## tetragonal Ba3Ta2O7 (I4/mmm)
DFT-r2SCAN results
volume: 15.0 Å3/atom

## orthorhombic AlTi2O5 (100) (Cmcm)
DFT-r2SCAN results
surface energy: 1.10 J m-2

## orthorhombic Tb2Mg3Co2 (Cmmm)
DFT-r2SCAN results
incompressibility: 51 GPa

## tetragonal MgNi2F6 (103) (P42/mnm)
r²SCAN+U results
surface energy: 0.88 J m-2

## CaPdIn4 (Cmcm)
DFT-r2SCAN results
r2SCAN square-wire resistivity ρ (w = 8 nm, T = 300 K, any SOC correction included): 26.8 μΩ cm
Drude momentum relaxation time of electrons at 300 K in r2SCAN, with any spin-orbit coupling correction included: 11.1 fs
r2SCAN Ziman electron-phonon resistivity at 77 K, SOC-corrected where applicable: 3.34 μΩ cm
ωp (r2SCAN + SOC correction, if any): 5.28 eV
temperature coefficient of the phonon-limited resistivity at 300 K (r2SCAN, with any spin-orbit correction): 0.344 % per K
electrical resistivity anisotropy ratio (max/min): 1.75

## orthorhombic TiNbAl2Ge2 (Amm2), spin-orbit: if heavy
DFT-r2SCAN results
r2SCAN square-wire resistivity ρ (w = 8 nm, T = 300 K, any SOC correction included): 34.6 μΩ cm

## brookite TiO2 (Pbca)
r²SCANh results
volume: 10.6 Å3/atom
experimental value: volume 10.72 Å³/atom (diffraction)

## monoclinic Tm2C2Te (C2/c)
DFT-HSE06 results
remark: 4f levels left out
calculated bandgap: 0.00 eV

## NaZn2InTe4 (I-4)
DFT-r2SCAN results
electronic contribution to the dielectric constant from r2SCAN: 7.23

## orthorhombic La2TiO5
r²SCAN+U+rVV10 results
net magnetic moment μ: 0.00 μB/atom

## orthorhombic Zn3SeS2 (Fdd2)
strained cells' stresses (r²SCAN+rVV10) results
longitudinal modulus M passed to AMSET: 121 GPa

## CaSnO3 (R-3)
DFT-r2SCAN results
largest principal value of the lattice thermal conductivity tensor at 300 K from r²SCAN with van der Waals interactions: 13.84 W m-1 K-1

## cubic ZnMn2Se4 (Fd-3m)
DFT-r2SCAN results
rigidity modulus: 19 GPa
elastic modulus (E): 53 GPa

## Hg2ZnTe3 (Imm2)
DFT-HSE06 results
net magnetic moment μ: 0.00 μB/atom

## tetragonal Al2SiTe (I-42d)
DD-RSH-CAM with spin-orbit coupling results
calculated bandgap: 1.54 eV

## tetragonal Ga4SnSb2Se (I-42m)
DFT-r2SCAN results
volume: 27.9 Å3/atom